Simulation summary

compound, symmetry, case, functional, remark, result, measured
B3N2As, I-4m2, -2% axial strain in the [100] direction, DFT-PBEsol, -, "energy relative to the unstrained cell 5.727 meV/atom; uniaxial stress, positive in tension -11.27 GPa", -
TaNb2N3, P-62m, -, DFT (LDA), doubtful, density of states within about 0.2 eV of the Fermi level 0.091 states/eV per atom, -
TiMo2, I4/mmm, -, PET-OMAD-S (machine-learned potential), -, bulk modulus 191 GPa, -
ordered In0.5Al0.5P, P-4m2, -3.6% axial strain in the [100] direction, DFT-PBEsol, -, volume 22.4 Å³/atom, -
calcium disilicide, I4_1/amd, -, WC, -, theoretical band gap 0.00 eV, "band gap 0 eV (a metal, no gap)"
wurtzite ZnO, P63mc, -0.75% biaxial strain in the (0001) plane, HSE06@PBE, -, theoretical band gap 2.58 eV, unstrained ZnO (P63mc): band gap 3.2 eV (300 K)
Ga2AlNAs2, I-4m2, -, DFT-PBE, -, lowest optical phonon at the zone centre (negative if imaginary) 83.33 cm⁻¹, -
wurtzite aluminum nitride, -, "(0001) biaxial strain, ε = +0.5%", PBE+D4, -, "energy relative to the unstrained cell 0.687 meV/atom; mean in-plane stress, positive in tension 2.276 GPa", -
rock-salt lithium iodide, -, -, DFT-PBEsol, -, volume 25.7 Å³/atom, volume 27.00 Å³/atom (diffraction)
TaZr2TiN4, P4/mmm, -, DFT-PBE, -, formation energy -1.50 eV/atom, -
rock-salt lead selenide, Fm-3m, -, DFT-PBE, -, volume 29.9 Å³/atom, "volume 28.67 Å³/atom (298 K, diffraction)"
ordered Sn0.5Ge0.25Si0.25, P-4m2, -, DFT-PBEsol, -, lowest optical phonon at the zone centre (negative if imaginary) 55.32 cm⁻¹, -
TaW2, I4/mmm, -, SCAN, -, volume 16.1 Å³/atom, -
TiMoN, R3m, -, DFT-r2SCAN, without LO-TO splitting, highest zone-center phonon 580 cm-1, -
Ga2AlN3, I-4m2, -, DFT-PBEsol, -, theoretical band gap 2.39 eV, "Ga2AlN3 (alloy, P63mc): band gap 4.09 eV (film, photoluminescence peak)"
rock-salt tin telluride, -, -, DFT-PBEsol, doubtful; without LO-TO splitting, highest zone-center phonon 27 cm-1, "zone-centre TO phonon 3.2 meV, or 25.8 cm⁻¹ (rock salt, 4 K)"
rhombohedral germanium telluride, -, "(0001) biaxial strain, ε = +0.8%", MACE-MPA-0 (machine-learned potential), -, volume 28.8 Å³/atom, unstrained GeTe (Fm-3m): volume 27.16 Å³/atom (diffraction)
LiRhIn2, Fm-3m, -, PET-OMAD-S (machine-learned potential), -, bulk modulus 98 GPa, -
nickeline (nickel arsenide), P6_3/mmc, "(0001) biaxial strain, ε = +2%", DFT-r2SCAN, -, volume 14.4 Å³/atom, unstrained NiAs (P63/mmc): volume 14.07 Å³/atom (diffraction)
AlBPSb, P3m1, under 3 GPa, DFT-PBEsol, -, lattice constant a 3.712 Å; lattice constant c 6.284 Å; density 4.218 g/cm³; mean distance to the nearest neighbour 2.136 Å; shortest distance from P to its first shell of neighbours 1.971 Å; longest distance from P to its first shell of neighbours 1.971 Å, -
NiCuAl, P3m1, -, DFT-PBEsol, -, lattice constant a 2.646 Å; lattice constant c 5.953 Å; density 6.865 g/cm³; mean distance to the nearest neighbour 2.457 Å, -
wurtzite MgO, P63mc, -, DFT-PBEsol, -, density 2.829 g/cm³; mean distance to the nearest neighbour 1.974 Å; mean distance from Mg to its 4 nearest neighbours 1.979 Å, "MgO (periclase, cubic, Fm-3m): density 3.6 g/cm³"
AlB2-type ScB2, P6/mmm, -, DFT-PBEsol, -, volume 9.8 Å³/atom, volume 10.08 Å³/atom (diffraction)
SrZn2As2, P-3m1, -, PET-OMAD-S (machine-learned potential), -, bulk modulus 58 GPa, -
TaNbSi2, P-6m2, -, PET-MAD-S 1.6 (machine-learned potential), -, volume 20.8 Å³/atom, -
tetragonal zirconium dihydride, -, -2.4% axial strain in the [100] direction, DFT-r2SCAN, -, resistivity at 300 K 19.2 μΩ cm, -
YAu, Pm-3m, keeping the YCu lattice, DFT-r2SCAN, -, "elastic constant C44 52.68 GPa; Drude plasma energy (mean over directions) 5.869 eV; resistivity times mean free path, ρλ (mean over directions) 11.26 10⁻¹⁶ Ω m²; Poisson's ratio (Hill average) 0.369; longitudinal speed of sound in a polycrystal 4.210 km/s; transverse speed of sound in a polycrystal 1.915 km/s", -
ZrN, Fm-3m, on the lattice of TiN, DFT-r2SCAN, -, "density of states within about 0.2 eV of the Fermi level 0.251 states/eV per atom; mean Fermi velocity 12.58 10⁵ m/s; Drude plasma energy (mean over directions) 10.57 eV; resistivity times mean free path, ρλ (mean over directions) 5.726 10⁻¹⁶ Ω m²", -
fcc calcium, Fm-3m, -, DFT-PBEsol, -, bulk modulus 18 GPa, bulk modulus 16.8 GPa (compressibility)
cubic strontium chloride, -, "(110) biaxial strain, ε = -0.5%", DFT-PBEsol, without LO-TO splitting, highest zone-center phonon 184 cm-1, -
B4PN3, Cm, -, DFT-PBE, doubtful: it includes the strain energy of another functional's geometry, energy of mixing from BN and BP in the P63mc structure 471.8 meV/atom, -
HfMoCN, P3m1, -, r2SCAN+D3(BJ)-ATM, -, density of states within about 0.2 eV of the Fermi level 0.357 states/eV per atom; mean Fermi velocity 3.594 10⁵ m/s, -